With DFT-HSE06, we obtain for tetragonal ordered Sr₀.₂₅Ca₀.₇₅RuP (I4mm) a density of states within about 0.4 eV of the Fermi energy of 0.398 states/eV per atom. With SG4, we obtain for trigonal FrK₂F₃ (P3̄m1) (-1.2% uniaxial deformation along [0001]) a ΔE vs. the undeformed cell of 0.409 meV per atom and a uniaxial normal stress (compression negative) of -0.349 GPa. Calculations on triclinic BaAu₂SiTe₃Se (P1) with HSEsol yield a calculated Eg (direct) of 1.092 eV. With DFT-r2SCAN, we obtain for GaInNAs (Pmn21) (-3% biaxial strain in the (001) plane) a length of lattice vector a of 3.665 angstrom, a unit-cell edge length b of 7.248 angstrom, a length of lattice vector c of 5.485 angstrom, a ρ of 6.234 g/cc, an avg. NN distance rNN of 2.109 angstrom and a shortest center-to-vertex distance in the Ga coordination polyhedron of 1.928 angstrom. With DFT-r2SCAN, we obtain for NaAuZn2Sn (I4mm) a mean atomic volume of 21 Å³ per atom. Measurements on unstrained CaTe (Fm-3m) find an optical gap of 4.1 eV. With GLLB-SC, we obtain for rocksalt calcium telluride (Fm3̄m) (under biaxial strain of -2.4% in the (001) plane) a calculated band gap Eg of 2.7 eV. Calculations on tetragonal Ba₃BeN₂O (P4/mmm) with rMGGAC yield a conduction-band effective mass of 0.53 m_0. With PET-MAD-S 1.6 (machine-learned potential), we obtain for hexagonal CsBeAs (P6̄m2) a Debye characteristic temperature from elastic data of 280.2 K. With DFT-r2SCAN, we obtain for orthorhombic LaTa₂Ir₂ (Fmmm) a length of lattice vector a of 6.307 angstrom, a unit-cell edge length b of 6.308 angstrom, a length of lattice vector c of 10.69 angstrom, a ρ of 13.83 g/cc, an avg. NN distance rNN of 2.754 angstrom and an avg. distance from Ta to its 4 NNs of 2.583 angstrom. With r2SCAN+D3(BJ), we obtain for rhombohedral LiAgTeBr₆ (R3) a highest Γ-point phonon frequency of the simulation cell of 238.8 cm-1 and a ΔE_mix vs. R3̄ Ag₂TeBr₆ and R3̄ Li₂TeBr₆ of 3.290 meV per atom. With DFT (LDA), we obtain for cubic magnesium peroxide (Pa3̄) (remark: without LO-TO splitting) an ω_max(Γ) of 930 cm-1. Calculations on monoclinic zinc molybdate (P2₁/c) (under biaxial strain of -1% in the (001) plane) with DFT-r2SCAN yield a longest Mo–X distance (X = first-shell neighbor) of 1.761 angstrom and a strain perpendicular to the (001) plane of 1.105 %.